Computed values

Experiment gives Si (Fd-3m) a bulk modulus of 99 GPa (experimental reference value). LDA gives diamond cubic Si (Fd-3m) a bulk modulus of 97 GPa.
LDA gives cubic LaLu$_3$N$_4$ (Pm$\bar{3}$m) a bulk modulus of 178 GPa.
PET-MAD-S 1.6+D3(BJ) (machine-learned potential) predicts that Cs2FI (P4/mbm) has a bulk modulus of 13 GPa.
PET-OMat-S (machine-learned potential) predicts that monoclinic ordered Hf$_{0.75}$Zr$_{0.25}$N (C2/m) has a bulk modulus of 249 GPa.
Experiment gives AlCo (Pm-3m) a bulk modulus of 162 GPa. LDA gives tetragonal AlCo (P4/mmm) a bulk modulus of 208 GPa.
MACE-MPA-0 (machine-learned potential) gives MgCd2Zn3O6 (P31m) a bulk modulus of 106 GPa.
MACE-MPA-0 (machine-learned potential) gives orthorhombic RuSi$_3$W$_2$Zr$_3$ (Amm2) a bulk modulus of 189 GPa.
PET-OMAD-S (machine-learned potential) predicts that triclinic Nb$_2$O$_8$TaW (P$\bar{1}$) has a bulk modulus of 257 GPa.